Formula  Symmetry  System  lab value  Method  Remark  Result
Ru6In5Sn  Cmmm  -  -  GGA-PBEsol  -  formation energy per atom 0.04 eV atom⁻¹
C9H9ClO3  P21  at 1.5 GPa  C9H9ClO3 (P21): a = 6.377, b = 6.972, c = 10.514 Å (122 K, on the paper's own axes)  r2SCAN+D3(BJ)  doubtful: two programs disagree under rVV10  c-axis length 10.34 Å
thoreaulite (Ta2SnO6)  -  -3% biaxial strain in the (010) plane  -  GLLB-SC  -  hole effective mass (harmonic mean over directions) 1.169 m_0
Ta7Mo  Pmmm  -  -  r²SCAN  -  V/N 17.8 Å³/atom